[hybrid DFT (HSE06)] trigonal Ce2ZrO6 (No. 164): computed band gap = 3.5 eV
[hybrid DFT (HSE06)] monoclinic CoAsS (No. 14), on the lattice of CoPS: computed band gap = 0.9 eV [experimental value: unstrained CoAsS (cobaltite, Pca21): band gap 0.5 eV]
[hybrid DFT (HSE06)] K3Na2AuO2Te (P-4m2), +2% biaxial strain in the (001) plane: computed band gap = 2.6 eV
[rVV10] monoclinic C10H22Cl4Se2Sn (No. 15): computed band gap = 2.4 eV
[B1WC] chalcopyrite AgAlS2 (No. 122), -1% biaxial strain in the (100) plane: computed band gap = 3.0 eV [experimental value: unstrained AgAlS2 (chalcopyrite, I-42d): band gap 3.13 eV]
[DFT (r2SCAN)] hexagonal Gd2O2S, +1.5% biaxial strain in the (11-20) plane: computed band gap = 2.8 eV [experimental value: unstrained Gd2O2S (P-3m1): optical gap 4.6 eV (roughly, at an unstated temperature)]
[DFT (LDA)] AsSe2 (C2/m), at 2 GPa: computed band gap = 0.3 eV
[SOGGA] orthorhombic Mo3Au5 (No. 65), at 6 GPa: computed band gap = 0.0 eV
[PBEsol+SOC] VCuSn2 (P4/mmm) (remark: not the ground state; doubtful): computed band gap = 0.0 eV
[DFT (LDA)] NbSe2Cl2, two-dimensional (2D) nanosheet, +1% uniaxial strain in its plane, at right angles to a shortest lattice vector: computed band gap = 1.1 eV
[revTPSS] Fe3Co2Ni (P-3m1): computed band gap = 0.0 eV
[DD-r²SCANH] rhombohedral C3H12GaN (No. 160): computed band gap = 9.0 eV
[DFT-PBEsol] VO2 (Fm-3m): computed band gap = 0.0 eV [experimental value: VO2 (P21/c): band gap 0.6 eV]
[DFT (LDA)] hexagonal ordered Ta0.375Nb0.625N (No. 187), P-6m2 order with 19% unlike pairs: computed band gap = 0.0 eV
[AM05] monoclinic Ti2NbVO8 (No. 10): computed band gap = 0.0 eV
[DFT (r2SCAN)] monoclinic Ba3In2As2P2 (No. 8), -0.75% biaxial strain in the (001) plane: computed band gap = 0.4 eV
[hybrid DFT (HSE06)] HgZn4S3Se2 (Imm2): computed band gap = 1.8 eV
[HSE06+D3(BJ)] hexagonal Ba4PdCuZn2 (No. 187): computed band gap = 0.0 eV
[DFT (LDA)] monoclinic ordered Cd2Se0.5S0.5Po (No. 5): computed band gap = 0.0 eV
[hybrid DFT (HSE06)] monoclinic HgPbZn2S3Se (No. 8), on the lattice of CdHgZn2S3Se: computed band gap = 1.1 eV
[hybrid DFT (HSE06)] monoclinic AgVI4 (No. 5): computed band gap = 2.5 eV
[evGW0@r²SCAN] monoclinic Sr2GeF8 (No. 12): computed band gap = 10.4 eV
[DFT (LDA)] orthorhombic Co5Pd2 (No. 71), spins ferromagnetic: computed band gap = 0.0 eV
[DD-RSH-CAM] rhombohedral C5N4 (No. 161): computed band gap = 10.3 eV